{"compound": "langasite-type Ca3Ga3O14Si2Ta", "system": "on the r2SCAN+rVV10 structure", "method": "r2SCAN", "high-frequency dielectric constant": 3.29}
{"compound": "C15 Laves phase CeIr2", "method": "r2SCAN", "energy of cohesion [eV atom⁻¹]": 6.89}
{"compound": "α-MnO4S", "method": "vdW-DF2", "length of lattice vector a [Å]": 5.399, "cell length b [Å]": 8.223, "lattice constant c [Å]": 6.932, "experiment": "a = 5.267, b = 8.046, c = 6.848 Å (diffraction, on the paper's own axes)"}
{"compound": "rhombohedral Bi", "space_group": "#166", "method": "BEEF-vdW", "length of lattice vector a [Å]": 4.624, "lattice constant c [Å]": 12.593, "experiment": "a = 4.546, c = 11.862 Å (α, 298 K, hexagonal cell, average of several determinations)"}
{"compound": "orthorhombic O5V2", "space_group": "#59", "method": "r2SCANh", "volume per atom [Å³ per atom]": 13, "experiment": "volume 12.91 Å³/atom (diffraction)"}
{"compound": "BaSn5", "space_group": "P6/mmm", "method": "vdW-DF3-opt2", "length of lattice vector a [Å]": 5.414, "lattice constant c [Å]": 7.070, "experiment": "a = 5.368, c = 7.097 Å (hexagonal, AlB2-derived variant, 300 K, powder x-ray diffraction with Si internal standard)"}
{"compound": "InO4V", "space_group": "#63", "method": "r2SCAN", "rigidity modulus μ of the isotropic aggregate [GPa]": 45.2, "E_iso [GPa]": 116, "Poisson's ratio of a randomly oriented polycrystal": 0.280, "c11 [GPa]": 216, "c12 [GPa]": 69.0, "c13 [GPa]": 77.4}
{"compound": "Cu2CdSiS4", "space_group": "Pmn21", "method": "rev-vdW-DF2", "length of lattice vector a [Å]": 7.626, "cell length b [Å]": 6.454, "lattice constant c [Å]": 6.262, "experiment": "a = 7.609, b = 6.481, c = 6.249 Å (single crystal, 296 K, single-crystal XRD, on the paper's own axes)"}
{"compound": "cubic Y2O3", "space_group": "Ia-3", "method": "r2SCAN", "calculated min. direct gap [eV]": 4.70, "experiment": "band gap 5.6 eV (approximate)"}
{"compound": "Br2Ti", "space_group": "#164", "method": "r2SCAN+D3", "calculated band gap [eV]": 0.8}
{"compound": "defect chalcopyrite HgIn2Te4", "space_group": "I-4", "method": "PBE", "length of lattice vector a [Å]": 6.410, "lattice constant c [Å]": 12.692, "experiment": "a = 6.186, c = 12.37 Å (defect chalcopyrite, 298 K, structure assignment marked uncertain)"}
{"compound": "CHf2Sn MAX phase", "space_group": "#194", "method": "optB88-vdW", "rigidity modulus μ of the isotropic aggregate [GPa]": 86.6, "E_iso [GPa]": 216, "Poisson's ratio of a randomly oriented polycrystal": 0.247, "c11 [GPa]": 245, "c12 [GPa]": 72.1, "c13 [GPa]": 99.6, "experiment": "Young's modulus 237 GPa"}
{"compound": "Cr2O3", "space_group": "#167", "system": "on the r2SCAN+U structure", "method": "HSE06", "calculated band gap [eV]": 4.5, "experiment": "band gap 3.5 eV (eskolaite)"}
{"compound": "Li2GeO3", "space_group": "Cmc21", "method": "BLYP", "formation energy from the elements [eV atom⁻¹]": -2.1}
{"compound": "NNd", "space_group": "#225", "system": "on the r2SCAN structure", "method": "HLE17", "remark": "4f levels left out", "calculated min. direct gap [eV]": 0.48}
{"compound": "CdCsSe3Y", "space_group": "#63", "method": "HSEsol", "calculated band gap [eV]": 3.1, "experiment": "optical gap 2.54 eV (for light along the 11.1 Å axis, at an unstated temperature, by optical absorption, on a single crystal)"}
{"compound": "C15 Co2Nb", "space_group": "#227", "method": "B3LYP", "volume per atom [Å³ per atom]": 14, "experiment": "volume 12.95 Å³/atom (diffraction)"}
{"compound": "GdB6", "space_group": "Pm-3m", "method": "rVV10", "c33 [GPa]": 459, "c44 [GPa]": 54.2, "c66 [GPa]": 54.2, "experiment": "C44 42 GPa (single crystal, 200 K, ultrasonic)"}
{"compound": "S3Zr", "space_group": "#11", "method": "revTPSS", "remark": "it relaxed far from the starting structure", "length of lattice vector a [Å]": 5.176, "cell length b [Å]": 3.627, "lattice constant c [Å]": 10.428, "unit-cell angle β [degrees]": 96.52, "experiment": "a = 5.12, b = 3.62, c = 8.98 Å (powder X-ray diffraction, on the paper's own axes)"}
{"compound": "CsCl-type TmCd", "space_group": "Pm-3m", "method": "optB86b-vdW", "bulk modulus K [GPa]": 67}
{"compound": "Ba2ClCsS4Sn", "space_group": "#14", "system": "on the r2SCAN+rVV10 structure", "method": "LAK", "calculated band gap [eV]": 3.5, "experiment": "Ba2ClCsS4Sn (α, monoclinic): band gap 2.6 eV"}
{"compound": "CoTiO3", "space_group": "R-3", "method": "revPBE+D3", "remark": "D3 may have made this false", "volume per atom [Å³ per atom]": 10, "experiment": "volume 10.31 Å³/atom (diffraction)"}
{"compound": "eulytite-type Bi4Ge3O12", "method": "PBE+D3", "rigidity modulus μ of the isotropic aggregate [GPa]": 42.4, "E_iso [GPa]": 101, "Poisson's ratio of a randomly oriented polycrystal": 0.195, "c11 [GPa]": 116, "c12 [GPa]": 25.1, "c13 [GPa]": 25.1, "experiment": "C11 115.8 GPa (single crystal, 298 K), C12 27 GPa (single crystal, 298 K)"}
{"compound": "cubic BN", "method": "r2SCANh", "length of lattice vector a [Å]": 3.602, "experiment": "a = 3.615 Å (cubic (fcc))"}
{"compound": "Al2CuO4", "space_group": "#227", "method": "r2SCAN", "formation energy from the elements [eV atom⁻¹]": -2.5, "experiment": "formation enthalpy -1824 kJ/mol (powder, DSC of the reaction with CO)"}
{"compound": "CeN", "space_group": "#225", "method": "HSE06", "volume per atom [Å³ per atom]": 17, "experiment": "volume 15.73 Å³/atom (diffraction)"}
{"compound": "LaTe3", "space_group": "#63", "method": "LAK", "formation energy from the elements [eV atom⁻¹]": -1.1}
{"compound": "delta-CsI3Pb", "system": "on the r2SCAN+rVV10 structure", "method": "r2SCAN0", "calculated band gap [eV]": 4.1}
{"compound": "GeIn2Na2Se6", "space_group": "#9", "system": "on the r2SCAN+rVV10 structure", "method": "G0W0 from r2SCAN, plus r2SCAN's shift by spin-orbit coupling", "calculated band gap [eV]": 2.9, "experiment": "optical gap 2.47 eV (at an unstated temperature)"}
{"compound": "CeVO4", "space_group": "I41/amd", "method": "HSEsol", "bulk modulus K [GPa]": 126, "experiment": "bulk modulus 112 GPa (powder, high-pressure XRD)"}
{"compound": "CrSi", "space_group": "#198", "method": "LDA", "length of lattice vector a [Å]": 4.514, "experiment": "a = 4.629 Å (B20 (FeSi type), X-ray diffraction)"}
{"compound": "BaCuFSe", "space_group": "#129", "method": "HSE06+D3", "volume per atom [Å³ per atom]": 20}